DFT results

| crystal | space group | case | experimental value | functional | result |
|---|---|---|---|---|---|
| alpha-LiFeO2-type InLiO2 | - | under 20 GPa pressure | - | HSE06@PBE | calculated minimum vertical band gap 4.828 eV |
| HgCu2GeS4 | I-42m | cell parameters taken from Cu2FeGeS4 | - | GGA-PBEsol | average nearest-neighbor distance 2.235 Å; Hg-site bond length averaged over the 4 nearest neighbours 2.468 Å |
| HfZrTi2Ge4Si4 | C222 | -1.5% uniaxial strain along [010] | - | r²SCAN | maximum first-shell Ti–neighbour separation r_max 2.960 Å; average strain perpendicular to the loading direction 0.311 % |
| Ga5Al2SbAs6 | R3m | - | - | GGA-PBEsol | heat of formation -0.3 eV/atom |
| Re4S5Se3 | P3m1 | - | - | PBE+D3(BJ) | density ρ 9.004 g/cm³; average nearest-neighbor distance 2.440 Å; unit-cell parameter a 3.143 Å; c lattice constant 24.62 Å; Re-site bond length averaged over the 6 nearest neighbours 2.450 Å |
| h-BN | - | -1.6% strain applied along the [1-100] axis | - | rVV10 | elastic strain energy 6.146 meV per atom; uniaxial stress (tension positive) -13.46 GPa |
| GeSi2 | P-3m1 | - | - | GGA-PBE | Voigt–Reuss–Hill shear modulus 57.33 GPa; Young's modulus E in the Hill approximation 138.6 GPa; c11 163.3 GPa; c12 42.08 GPa; c13 32.95 GPa |
| CdHgS2 | P3m1 | - | - | Stillinger-Weber (force field) | K_0 65 GPa |
| SnAu2Ag | F-43m | cell parameters taken from AgPd2Sn | - | DFT-LDA | density of electronic states g(E) within roughly 0.2 eV on either side of the Fermi level 0.251 states/eV per atom; average v_F 9.627 10⁵ m/s |
| AlGaLaSb3 | P3m1 | - | - | GGA-PBEsol | density ρ 4.929 g/cm³; average nearest-neighbor distance 2.737 Å; unit-cell parameter a 4.430 Å; c lattice constant 11.91 Å; La-site bond length averaged over the 4 nearest neighbours 3.080 Å |
| Cd5Se4Te | I-4m2 | - | CdSe0.8Te0.2 (alloy, P63mc): band gap = 1.56 eV (film, optical absorption) | HSE | calculated minimum vertical band gap 1.392 eV |
| AlIn2Cu3O6 | C2/m | - | - | MACE-MPA-0 (machine-learned potential) | average volume per atom 13 A^3/atom |
| Ga3InSe3S | P3m1 | +2.25% (0001) biaxial strain | - | PBE0@PBE | calculated minimum vertical band gap 1.412 eV |
| SnGeS2 | Cm | - | - | GGA-PBE | heat of formation -0.3 eV/atom |
| fcc Cu | - | - | shear modulus = 44 GPa (approximate value), Young's modulus = 125 GPa (fcc, 298 K), C11 = 168 GPa (fcc, single crystal), C12 = 121.4 GPa (fcc) | GGA-PBE | density of electronic states g(E) within roughly 0.2 eV on either side of the Fermi level 0.307 states/eV per atom; average v_F 10.79 10⁵ m/s; Voigt–Reuss–Hill shear modulus 51.50 GPa; Young's modulus E in the Hill approximation 137.9 GPa; c11 177.8 GPa; c12 124.3 GPa |
| SnSiO4 | Cmmm | - | - | r²SCAN | average volume per atom 10 A^3/atom |
| SrCsBr3 | P1 | - | - | GGA-PBE | maximum first-shell Sr–neighbour separation r_max 3.017 Å |
| K4PtNi | R-3m | +2% uniaxial strain along [1-100] | - | GGA-PBEsol | average volume per atom 36 A^3/atom |
| Co4GeSi3 | P21 | ε = +3.6% along [010], all other strain components zero | - | SevenNet-l3i5 (machine-learned potential) | elastic strain energy 12.46 meV per atom; uniaxial stress (tension positive) 8.972 GPa |
| AuZnScC2 | P-4m2 | - | - | MACE-MPA-0 (machine-learned potential) | average volume per atom 15 A^3/atom |
| ZrO2 | P42/nmc | - | static permittivity = 26 (tetragonal, ceramic, 298 K, at 100 kHz) | GGA-PBE | static ε_r 92 |
| Ba2ZrSnO6 | Fm-3m | at 8 GPa | BaZr0.5Sn0.5O3 (alloy, Pm-3m) at ambient pressure: band gap = 4.2 eV (UV-vis diffuse reflectance at room temperature) | HSE06@PBE | calculated energy band gap 6.6 eV |
| BiLiS3 | R-3c | - | - | GGA-PBEsol | heat of formation -0.2 eV/atom |
| 2H-Si | - | - | Si (Fd-3m): volume = 20.02 Å³/atom (diffraction) | WC | average volume per atom 20 A^3/atom |